First-principles data

When BiSbBr (Cm) is calculated with PBE+D3(BJ), the ΔEf is -0.3 eV per atom.

We ran WC on MnFe3 (P2/m) (remark: doubtful: it includes the strain energy of another functional's geometry) and found that its ΔEf is 0.1 eV per atom.

We ran DFT (PBE) on LiScMn2O4 (P4/mmm) (remark: not the ground state) and found that its ΔEf is -2.0 eV per atom.

When InAlC (F-43m) is calculated with MACE-MPA-0 (machine-learned potential), the ΔEf is 1.1 eV per atom.

We ran DFT (PBEsol) on InB3N2As2 (R3m) and found that its ΔEf is 0.0 eV per atom.

We ran optB88-vdW on Ba3C (P63/mcm) (remark: doubtful: it includes the strain energy of another functional's geometry) and found that its ΔEf is 0.2 eV per atom.

When L12 Pt3Sn (Pm-3m) is calculated with r2SCAN meta-GGA, the ΔEf is -0.4 eV per atom. When it is measured, the formation enthalpy is -200 kJ/mol, or -0.52 eV per atom (give or take 0.022, at 298 K, by direct calorimetry).

We ran r2SCAN+SOC on InS (I4/mcm) and found that its ΔEf is -0.6 eV per atom. As measured, InS (Pnnm) has a formation enthalpy of -140.6 kJ/mol, or -0.7286 eV/atom (298 K).